DFT results

VAu4 [I4/mmm] (+3% biaxial strain in the (001) plane) was studied in MACE-MPA-0 (machine-learned potential) (remark: without LO-TO splitting), where its highest-frequency Γ mode without LO–TO splitting equals 190 cm-1. PdAlTe4 [C2/m] (-0.8% biaxial strain in the (001) plane) was studied in DFT (r2SCAN), where its cell volume per atom equals 26.3 A^3/atom. Within PBE0, NiAs-type MgSe is found to have a calculated smallest direct gap of 4.035 eV. Measurements on MgSe (zinc blende, F-43m) find a band gap of 4.05 eV (300 K). Within DFT-PBEsol, full-Heusler TiFe2Ge [Fm-3m] (remark: doubtful: the gap is so narrow that the bands may be crossed or inverted) is found to have a calculated smallest direct gap of 0.161 eV. Within DFT-PBEsol, LiAg3In2Cl6 [C2] is found to have an average electronic part of the relative permittivity of 4.951 and a directionally averaged long-wavelength refractive index of 2.225. Within DFT (r2SCAN), Tl3In2Cl2Br3 [Cm] is found to have a mean nearest-neighbour (NN) distance of thallium for a coordination number of 6 of 3.285 Å and a mean nearest-neighbour (NN) distance of indium for a coordination number of 6 of 3.276 Å. Ba2CaSe3 [P-3m1] was studied in DFT-PBEsol, where its directionally averaged long-wavelength refractive index equals 2.391 and its birefringence Δn (ne − no) equals 0.018. Within PET-OMat-S (machine-learned potential), MgIr2Sn2 [P-3m1] (+0.75% biaxial strain in the (11-20) plane) is found to have a lowest q = 0 optical phonon frequency ν_opt (minus sign if imaginary) of 70.31 cm-1. Mn3Mo [Immm] (-0.8% biaxial strain in the (001) plane) was studied in WC, where its electronic density of states near the Fermi level (within about 0.2 eV) equals 1.298 states/eV per atom, its mean Fermi velocity ⟨vF⟩ equals 2.489 10⁵ m/s, its spin polarisation in the vicinity of the Fermi level equals 49.17 % and its largest on-site spin moment equals 1.567 μ_B. Rb4HCl3 [Cmmm] (at 4 GPa) was studied in DFT (r2SCAN), where its calculated E_gap equals 4.53 eV. Within r2SCAN+D3(BJ), FrNa2AsTe4 [I-42m] is found to have a CBM effective mass of 0.56 mₑ. 8H-ZnS [P63mc] (-1.2% biaxial strain in the (10-10) plane) was studied in DFT-PBEsol (remark: without LO-TO splitting), where its highest-frequency Γ mode without LO–TO splitting equals 345 cm-1. Experiment gives unstrained ZnS (F-43m) a highest zone-centre phonon of 276.9 cm⁻¹ (inelastic neutron scattering at room temperature). Within hybrid DFT (HSE06), GaAlN2 [P3m1] (+2.4% biaxial strain in the (10-10) plane) is found to have a calculated smallest direct gap of 3.742 eV. Within DFT (r2SCAN), SrYAl4 [F-43m] (-1% biaxial strain in the (110) plane) is found to have a lowest q = 0 optical phonon frequency ν_opt (minus sign if imaginary) of 141.5 cm-1. Within hybrid DFT (HSE06), MgCd3S2Te2 [Amm2] is found to have a max. Γ phonon freq. (computed cell) of 301.4 cm-1. Within DFT (r2SCAN), Ca2Cu2AsSb [P-6m2] (-1.2% biaxial strain in the (10-10) plane) is found to have a cell length c of 7.996 Å, a D_calc of 5.257 g/cm^3, a mean nearest-neighbor separation of 2.689 Å, a shortest Sb–X distance (X in the first shell) of 2.476 Å, a maximum first-shell Sb–neighbour separation r_max of 2.483 Å and an out-of-plane strain ε⊥ for the (10-10) orientation of 0.633 %.